MoGa6Al7Sb7As7 [R3] / r2SCAN+rVV10 (remark: the magnetic order is undecided) / largest local moment 1.88 μB / saturation magnetization 0.05 T / abs((N_↑ − N_↓)/(N_↑ + N_↓)) at EF 98 % / E(lowest non-FM order) − E(FM) -1 meV per magnetic atom
PbTiSnO6 [Pca21] / r2SCAN+rVV10 / density 7.39 g cm⁻³ / ΔE vs. competing phases 14 meV per atom / energy of cohesion 5.28 eV atom⁻¹
carbonyl sulfide [R3m, no. 160], (10-10) surface plane / r2SCAN+rVV10 / E_surf 0.10 J/m2
Ti2CoNiSb2 [P-4m2] / r2SCAN meta-GGA / magnetization M 0.00 μB/atom
CoAlGe [Pnma, no. 62] / r2SCAN meta-GGA / incompressibility 137 GPa
Y2HfN3 [R-3m] / r2SCAN meta-GGA / incompressibility 203 GPa
barium aluminum niobate [Pmc2_1, no. 26] / HSE06 hybrid DFT / calculated Eg 4.86 eV
MgCu6Ga6 [Immm] / r2SCAN meta-GGA / density 7.48 g cm⁻³ / ΔE vs. competing phases 25 meV per atom / energy of cohesion 3.37 eV atom⁻¹ / N(EF) 0.29 per eV per atom
Ga16Al15Ge2As31 [R3m, no. 160] / r2SCANh / density 4.55 g cm⁻³
Ca2PtHfSi2O10 [P-1, no. 2] / r2SCAN meta-GGA / calculated Eg 1.17 eV
MgNi3N [Pm-3m, no. 221], (211) surface plane, nonmagnetic calculation / r2SCAN meta-GGA / E_surf 1.78 J/m2
Dy3NpO8 [I4/mmm], (112) surface / r2SCAN meta-GGA (remark: 4f levels left out) / ionization potential 6.61 eV
AgF [P63/mmc] / r2SCAN+rVV10 / volume 13.8 Å³ per atom; vs lab value: AgF (Fm-3m): volume = 14.89 Å³/atom (diffraction)
MgAl2O4 [P3m1], N on O's site / the study of a defect (r2SCAN, against HSE06's band edges) / defect formation energy at mid-gap under the most favorable growth conditions 1.29 eV
MgIn4As4Te [P-3m1, no. 164] / r2SCAN+rVV10 / density 5.21 g cm⁻³ / ΔE vs. competing phases 131 meV per atom / energy of cohesion 3.08 eV atom⁻¹ / N(EF) 0.27 per eV per atom
BeAl2C2 [P-3m1] / r2SCAN meta-GGA / formation energy from the elements -0.20 eV atom⁻¹